rhombohedral Bi8Te9 in R-3m, (0001) in-plane biaxial strain of -1% by r2SCAN+D3(BJ) -> cell volume per atom 34.7 Å³ per atom; vs lab value: unstrained Bi8Te9 (R-3m): volume 34.02 Å³/atom (diffraction)
monoclinic GeSi2 in C2/m by Tersoff (force field) -> cell volume per atom 20.8 Å³ per atom
rhombohedral Ga3AlO6 in R32, R32 atomic arrangement with 50% mixed pairs by MACE-MPA-0 (machine-learned potential) -> cell volume per atom 9.6 Å³ per atom
TiSi3O8 in P3m1, +3% biaxial strain in the (10-10) plane by SevenNet-l3i5 (machine-learned potential) -> cell volume per atom 19.5 Å³ per atom
monoclinic MnFe3 in C2/m by PBE (remark: doubtful) -> cell volume per atom 11.1 Å³ per atom
Zr4Se3S5 in Cm by PBEsol+D3(BJ)-ATM -> cell volume per atom 21.6 Å³ per atom
monoclinic InGaO3 in Cm, uniaxially strained by -3% along [010] by PBE+D3 -> cell volume per atom 12.3 Å³ per atom; vs lab value: unstrained InGaO3 (P63/mmc): volume 11.42 Å³/atom (diffraction)
orthorhombic TiNb in Cmmm by PBEsol -> cell volume per atom 17.0 Å³ per atom
orthorhombic K2YTe2F in Cmmm by PET-MAD-S 1.6 (machine-learned potential) -> cell volume per atom 31.2 Å³ per atom
InAs by PBE -> cell volume per atom 29.6 Å³ per atom; vs lab value: volume 27.79 Å³/atom (diffraction)
tetragonal NaMgBi in P4/nmm by r²SCAN -> cell volume per atom 28.9 Å³ per atom
rhombohedral Co2CrFe3O8 in R-3m, (0001) in-plane biaxial strain of +0.75% by PBE -> cell volume per atom 10.5 Å³ per atom
alpha-PbO2-type ZnF2 by PET-OMat-S+D3(BJ) (machine-learned potential) -> cell volume per atom 11.8 Å³ per atom; vs lab value: ZnF2 (P42/mnm): volume 11.56 Å³/atom (diffraction)
Ti2W5 in Fmmm by BLYP -> cell volume per atom 16.8 Å³ per atom
orthorhombic Fe5Ni in Cmmm, at a pressure of 7.5 GPa by PBEsol -> cell volume per atom 10.6 Å³ per atom
tetragonal SrPbHf2O6 in I-42m by SevenNet-l3i5 (machine-learned potential) -> cell volume per atom 14.1 Å³ per atom